When CrTi₂V₃ (R3̄m) is calculated with DFT (r2SCAN), the electrons per atom (filled shells, Ti 3d) is 2.8, the band centre from the Fermi level (filled shells, Ti 3d) is -0.98 eV, the electrons per atom (filled shells, V 3d) is 4.0, the band centre from the Fermi level (filled shells, V 3d) is -1.31 eV, the electrons per atom (filled shells, Cr 3d) is 5.3 and the band centre from the Fermi level (filled shells, Cr 3d) is -1.45 eV.
We ran DFT (r2SCAN) on IrRu₃Sc₂ (P6₃/mmc) and found that its resistivity times mean free path along worst axis is 15.9 ×10⁻¹⁶ Ω m².
We ran DFT (r2SCAN) on GeOSe (P4̄) and found that its theoretical least direct gap is 2.09 eV.
We ran DFT (r2SCAN) on La6Rh2IrN (R3) and found that its mean Bader basin volume (La) is 26.8 Å³, its mean Bader basin volume (Rh) is 33.3 Å³, its mean Bader basin volume (Ir) is 33.4 Å³ and its mean Bader basin volume (N) is 17.2 Å³.
We ran r2SCAN shifted to the HSE06 gap on CuHfInS₂Se (Cmcm) and found that its refractive index at long wavelengths is 3.09, its electronic permittivity is 9.52, its refractive index at 589 nm is 3.49, its birefringence at long wavelengths is 0.145, its birefringence at 589 nm is 0.301 and its onset of direct absorption at 1 per μm is 1.59 eV.
We ran DFT (r2SCAN) on Os₂P₂Sr (I4/mmm) and found that its wavelength (dip in reflectance) is 540 nm and its reflectance (dip in reflectance) is 32 %.
When FeNi2 (alloy, Fm-3m) is measured, the saturation moment per atom is 1.444 μB (2 K, SQUID). When FeNi₂ (C2/m) is calculated with DFT (r2SCAN), the magnetic moment is 1.48 μB/atom.
When CaAuInAl (Amm2) is calculated with DFT (r2SCAN), the quadrupole coupling size (Al) is 6.29 MHz and the highest NQR line (Al) is 1.81 MHz.
We ran DFT (r2SCAN) on ZnMn3N2 (P63/mmc) and found that its states at the Fermi level per eV per atom of its element (Zn 3d) is 0.008, its states at the Fermi level per eV per atom of its element (Mn 3d) is 0.39 and its states at the Fermi level per eV per atom of its element (N 2p) is 0.15.
When Mn₆Ni₁₆P₇ (Fm3̄m) is calculated with DFT (r2SCAN), the states at the Fermi level per eV per atom of its element (Mn 3d) is 0.18, the states at the Fermi level per eV per atom of its element (Ni 3d) is 0.24 and the states at the Fermi level per eV per atom of its element (P 3p) is 0.12.
We ran hybrid DFT (HSE06) on BaEr2CoO5 (Immm) (remark: 4f levels left out) and found that its theoretical band gap is 3.22 eV.
We ran DFT (r2SCAN) on MgPt₂SrZr (I4̄m2) and found that its states at Fermi level with spin-orbit coupling is 0.67 per eV per atom.
When CaH₈MgZn₂ (P3̄) is calculated with r2SCAN + spin-orbit coupling, the valence spin splitting is 0.00 meV, the valence spin splitting coefficient α is 0.00 eV Å, the conduction spin splitting is 0.00 meV and the conduction spin splitting coefficient α is 0.00 eV Å.
When SnVSe2 (P63/mmc) is calculated with DFT (r2SCAN), the states at the Fermi level is 0.42 per eV per atom.
We ran DFT (r2SCAN) on BaGa₂Sr₃ (Pmc2₁) and found that its volume is 39.2 Å³/atom.
We ran DFT (r2SCAN) on AlNi₆Sb (P4/mmm) and found that its bulk modulus is 195 GPa.